DFT (PBEsol) predicts that B2 SnTe has an average volume per atom of 28 Å³ per atom. Experimentally, SnTe (Fm-3m) has a volume of 31.55 Å³/atom (diffraction).

HSE06+D3 predicts that C7H4Cl2O [P21] (ε_biax = -3% in the (001) plane) has an average volume per atom of 13 Å³ per atom. Experiment gives unstrained C7H4Cl2O (P21) a volume of 12.56 Å³/atom (120 K, diffraction).

PET-OMAD-S+D3(BJ) (machine-learned potential) predicts that Mg4La4N4SO3 [Cm] (+1.5% biaxial strain in the (001) plane) has an average volume per atom of 17 Å³ per atom.

DFT (r2SCAN) gives Sc3RuIr2Pb3 [P-62m] an average volume per atom of 19 Å³ per atom.

DFT-LDA gives Mo4AlSn [I422] an average volume per atom of 16 Å³ per atom.

hybrid DFT (HSE06) predicts that SiN2 [Pa-3] has an average volume per atom of 7 Å³ per atom.

PET-OMat-S (machine-learned potential) predicts that HfMn2As2 [I4/mmm] (ε_biax = +1% in the (110) plane) has an average volume per atom of 15 Å³ per atom.

DFT (r2SCAN) gives RuNi4Al5 [P4/mmm] ([001] axis strained uniaxially by -0.75%) an average volume per atom of 12 Å³ per atom.

PET-OMAD-S (machine-learned potential) gives Y5ScGa2O2 [Amm2] an average volume per atom of 20 Å³ per atom.

DFT (PBEsol) gives η-AuSn4 [Ccce] (started as Ccce) an average volume per atom of 25 Å³ per atom. Experimentally, AuSn4 (Aea2) has a volume of 24.84 Å³/atom (diffraction).

optB86b-vdW predicts that TaGe2 [P6222] has an average volume per atom of 16 Å³ per atom. Measurements on TaGe2 (P6222) find a volume of 15.79 Å³/atom (diffraction).

DFT (r2SCAN) predicts that BaNb5O8 [P4/m] (ε_biax = +1.5% in the (001) plane) has an average volume per atom of 13 Å³ per atom.

mBEEF gives ZnWN2 [P63mc] an average volume per atom of 10 Å³ per atom.

DFT (r2SCAN) gives alpha-PbO2 ([100] axis strained uniaxially by -0.8%) an average volume per atom of 14 Å³ per atom. Experimentally, unstrained PbO2 (Pbcn) has a volume of 13.49 Å³/atom (diffraction).

DFT (r2SCAN) predicts that KVTe2O8 [C2/m] has an average volume per atom of 16 Å³ per atom.

PET-OMat-S (machine-learned potential) gives Ti2Fe2RhPdAl2 [P-4m2] an average volume per atom of 13 Å³ per atom.

hybrid DFT (HSE06) predicts that Pt3Ag2Cu2 [C2/m] has an average volume per atom of 15 Å³ per atom.

DFT (r2SCAN) predicts that Ba2Pt3CuSn4 [P-4m2] has an average volume per atom of 24 Å³ per atom.

rev-vdW-DF2 gives TaW3SSe7 [Cm] an average volume per atom of 21 Å³ per atom.

rev-vdW-DF2 predicts that Ti2Se3Te [P-6m2] ([0001] axis strained uniaxially by +2.4%) has an average volume per atom of 23 Å³ per atom.

DFT (r2SCAN) predicts that Cd3S2Te [Cm] (Cm-ordered) has an average volume per atom of 28 Å³ per atom.

DFT (PBEsol) predicts that B20 RuGe [P213] (-0.75% uniaxial strain along [001]) has an average volume per atom of 14 Å³ per atom.

DFT (PBEsol) predicts that Hf5Sb4 [I4/m] has an average volume per atom of 24 Å³ per atom.

DFT (r2SCAN) gives LaIrPdSb2 [P4/nmm] (-1.5% uniaxial strain along [001]) an average volume per atom of 22 Å³ per atom.

DFT (r2SCAN) gives Fe7Pd9 [I4/mmm] (remark: not the ground state) an average volume per atom of 14 Å³ per atom.

CHGNet 0.3.0 (machine-learned potential) predicts that K4InBrCl4 [Cm] has an average volume per atom of 34 Å³ per atom.

r²SCAN+rVV10 gives ScB3N4 [Cm] an average volume per atom of 9 Å³ per atom.

r²SCAN-L gives TiCrIrZn [F-43m] ([001] axis strained uniaxially by -1%) an average volume per atom of 14 Å³ per atom.

r²SCAN+D3(BJ)-ATM predicts that C9H4Cl3IO [P-1] (P = 6 GPa) has an average volume per atom of 12 Å³ per atom. As measured, C9H4Cl3IO (P-1) at ambient pressure has a volume of 15.76 Å³/atom (296 K, diffraction).

DFT (PBEsol) predicts that Y2Ni4AlSi3 [P-4m2] (-1.6% biaxial strain in the (001) plane) has an average volume per atom of 15 Å³ per atom.

DFT (r2SCAN) gives BaAg2IrF8 [P2/m] an average volume per atom of 15 Å³ per atom.

HSE12 predicts that AgVF6 [R-3] has an average volume per atom of 17 Å³ per atom.